Computed values

Calculations on W2PbP in Cmm2, orthorhombic with r2SCAN+rVV10 yield a volume of 17.4 Å³/atom. With r2SCAN meta-GGA, we obtain for LiMgBi in P63mc a volume of 25.8 Å³/atom. With PET-OMat-S (machine-learned potential), we obtain for Ba3MgO4 in P63/mmc, hexagonal a volume of 19.5 Å³/atom. With EAM (force field), we obtain for CoPd5 in P-62m, hexagonal a volume of 14.3 Å³/atom. Calculations on GeSi7 in P3m1, trigonal with DFT-LDA yield a volume of 20.0 Å³/atom. With DFT (PBEsol), we obtain for GaB3PAs3 in Cm a volume of 15.0 Å³/atom. With PET-OMat-S (machine-learned potential), we obtain for cadmium germanium phosphide chalcopyrite a volume of 23.1 Å³/atom. Experimentally, CdGeP2 (I-42d) has a volume of 22.15 Å³/atom (diffraction). With r2SCAN meta-GGA, we obtain for silver selenide in Pnma, orthorhombic a volume of 20.4 Å³/atom. As measured, Ag2Se (P212121) has a volume of 19.86 Å³/atom (290 K, diffraction). Calculations on CuAgZnSnS4 in I-4 with DFT-LDA yield a volume of 20.2 Å³/atom. Calculations on Sc2InN3 in Immm, orthorhombic with PET-OMat-S (machine-learned potential) yield a volume of 12.0 Å³/atom. With GFN1-xTB (tight binding), we obtain for InAl4PAs4 in R3m, rhombohedral (+3% biaxial strain in the (0001) plane) a volume of 23.4 Å³/atom. With HSE06 hybrid DFT, we obtain for BaAgBr6 in R-3m a volume of 32.5 Å³/atom.